Calculated properties

DFT (r2SCAN) predicts that K$_3$GaP$_2$O$_8$ (C2/m, #12) (remark: doubtful) has a hole mass (harmonic mean over directions) of 1.962 m_e.

SevenNet-l3i5 (machine-learned potential) predicts that ordered MgZn$_{0.5}$Cd$_{0.5}$PtO$_4$ (Imm2, #44) has a shear modulus (Hill average) of 43.23 GPa, a Young's modulus (Hill average) of 116.9 GPa, a highest zone-centre vibration of the computed cell of 630.6 cm⁻¹, an energy of mixing from MgZnPtO4 and MgCdPtO4 in the Imma structure of 8.565 meV/atom, a Poisson's ratio (Hill average) of 0.352 and a longitudinal speed of sound in a polycrystal of 5.080 km/s.

hybrid DFT (HSE06) gives ordered Mg$_{0.25}$Cd$_{0.25}$Zn$_{0.5}$S (P-42m, #111) a lattice constant a of 5.575 Å, a lattice constant c of 5.645 Å, a density of 3.745 g/cm³, a mean distance to the nearest neighbour of 2.397 Å, a shortest distance from Cd to its first shell of neighbours of 2.523 Å and a longest distance from Cd to its first shell of neighbours of 2.523 Å.

MACE-MPA-0 (machine-learned potential) gives Li2InGaTe4 (I-4) an energy of formation of -0.65 eV/atom.

HISS predicts that Al$_7$P$_6$Sb (R3m, #160) has a calculated band gap of 0.60 eV.

DFT (r2SCAN) gives PtPd$_3$ (Cmmm, #65) a transverse speed of sound in a polycrystal of 1.888 km/s and an elastic Debye temperature of 257.4 K.

hybrid DFT (HSE06) gives PbHgSeTe (Cm, #8) an energy of formation of -0.34 eV/atom.

DFT (r2SCAN) predicts that SrS (R3m) (remark: without LO-TO splitting) has a top optical phonon of 265 cm-1.

Measurements on unstrained Y2O3 (B-type, C2/m) find a refractive index of 1.97 (at 589 nm, only one index listed). Measurements on unstrained Y2O3 (Ia-3) find an electronic permittivity of 3.64. DFT (r2SCAN) gives monoclinic Y$_2$O$_3$ (C2/m, #12) (+1.12% [100]/[010] shear strain) a lowest optical phonon at the zone centre (negative if imaginary) of 92.00 cm⁻¹, a mean electronic relative permittivity of 4.035 and a long-wavelength refractive index (mean over directions) of 2.009.

r2SCAN+D3(BJ) predicts that KLi$_2$F$_3$ (I4/mmm, #139) has an energy of formation of -3.12 eV/atom.

hybrid DFT (HSE06) gives Al4Sb3As (R-3m) (at 4.5 GPa) a calculated band gap of 0.00 eV.

DFT (r2SCAN) predicts that TaZr$_4$Zn$_3$ (P4/mmm, #123) has an energy of formation of -0.20 eV/atom.

When NiSb2 (Pnnm) is measured, the volume is 20.95 Å³/atom (diffraction). DFT-PBEsol gives NiSb$_2$ (Fm-3m, #225) a volume of 21.0 Å³/atom.

rVV10 gives ordered SbSe$_{1.5}$S$_{0.5}$ (Cm, #8) (remark: doubtful) a hole mass (harmonic mean over directions) of 0.995 m_e.

rVV10 gives BiSb3SeTe5 (Cm) a volume of 33.7 Å³/atom.

r2SCAN+rVV10 predicts that Co$_2$NiAl$_3$ (C2/m, #12) ((001)-plane biaxial strain: -4.5%, cell clamped out of plane) has a density of states within about 0.2 eV of the Fermi level of 0.348 states/eV per atom, an energy relative to the unstrained cell of 70.95 meV/atom and a mean in-plane stress, positive in tension of -24.05 GPa.

In experiments on unstrained Ti (P63/mmc), the band gap is 0 eV (a metal, no gap). hybrid DFT (HSE06) predicts that α-Ti (ε_[1-100] = -2.4%, uniaxial) has a calculated band gap of 0.00 eV.

DFT (LDA) predicts that MgY$_2$Te$_4$ (R-3m, #166) has a lowest optical phonon at the zone centre (negative if imaginary) of 35.73 cm⁻¹.

SevenNet-0 (machine-learned potential) predicts that ScIn$_2$N$_3$ (P-3m1, #164) has a shear modulus (Hill average) of 71.91 GPa, a Young's modulus (Hill average) of 187.7 GPa, an elastic constant C11 of 278.6 GPa, an elastic constant C12 of 120.4 GPa, an elastic constant C13 of 95.18 GPa and an elastic constant C33 of 269.1 GPa.

Measurements on AlN (wurtzite, P63mc) find a static permittivity of 8.8. AM05 predicts that B1 AlN has a static permittivity of 18.0.

SevenNet-l3i5 (machine-learned potential) predicts that MnFe$_2$Ga (Fm-3m, #225) (at the lattice parameters of MnFe$_2$Si) has a lowest optical phonon at the zone centre (negative if imaginary) of 114.2 cm⁻¹.

DFT (LDA) gives IrCu2Al (F-43m) (remark: doubtful: it includes the strain energy of another functional's geometry) an energy of formation of -0.30 eV/atom.

When unstrained AgGaS2 (I-42d) is measured, the electronic permittivity is 5.7 (optical reflectivity). When unstrained AgGaS2 (chalcopyrite, I-42d) is measured, the refractive index is 2.32. DFT-PBEsol gives chalcopyrite AgGaS$_2$ (I-42d, #122) (-4.5% (001) biaxial strain) (remark: doubtful) a mean electronic relative permittivity of 7.883 and a long-wavelength refractive index (mean over directions) of 2.808.

DFT-PBEsol predicts that GaB2NSb2 (P3m1) (remark: without LO-TO splitting) has a top optical phonon of 876 cm-1.